Simulation summary

## monoclinic InCl3 (space group C2/m)
revPBE+D3 results
volume: 27 Å³ per atom

## hexagonal Lu5Si3 (space group P6_3/mcm)
r²SCAN results
volume: 22 Å³ per atom
experiment: volume = 22.35 Å³/atom (diffraction)

## cubic Bi12GeO20 (space group I23)
r²SCAN+D4 results
volume: 16 Å³ per atom
experiment: volume = 15.82 Å³/atom (diffraction)

## double perovskite La2MgTiO6
revPBE+D3 results
volume: 12 Å³ per atom
experiment: volume = 12.10 Å³/atom (diffraction)

## ZnTe
HSE results
volume: 29 Å³ per atom
experiment: volume = 28.22 Å³/atom (diffraction)

## Sr2Si5N8 (space group Pmn21)
revPBE results
volume: 13 Å³ per atom

## CdSc2S4 (space group Fd-3m)
MS2 results
volume: 22 Å³ per atom

## rock-salt NaBr (space group Fm-3m)
r²SCAN results
volume: 26 Å³ per atom
experiment: volume = 26.65 Å³/atom (305 K, diffraction)

## B2 RuGa (space group Pm-3m)
PBE+D3 results
volume: 13 Å³ per atom
experiment: volume = 13.64 Å³/atom (diffraction)

## monoclinic Pb3BiV3O12 (space group Cc)
RPBE results
volume: 19 Å³ per atom

## A15 Nb3Ge (space group Pm-3n)
revPBE results
volume: 17 Å³ per atom
experiment: volume = 17.25 Å³/atom (diffraction)

## β-SeCl4
rVV10 results
volume: 26 Å³ per atom
experiment: volume = 27.18 Å³/atom (diffraction)

## tetragonal Ba3InS4Cl (space group I4/mcm)
LAK results
volume: 29 Å³ per atom
experiment: volume = 27.93 Å³/atom (296 K, diffraction)

## hexagonal graphite (C)
r²SCAN+D4 results
volume: 9 Å³ per atom
experiment: volume = 8.82 Å³/atom (diffraction)

## triclinic K2B4O7 (space group P-1)
vdW-DF2 results
volume: 12 Å³ per atom
experiment: volume = 11.92 Å³/atom (diffraction)

## alpha-Sm
HSE06+D3 results
volume: 32 Å³ per atom
experiment: volume = 33.12 Å³/atom (diffraction)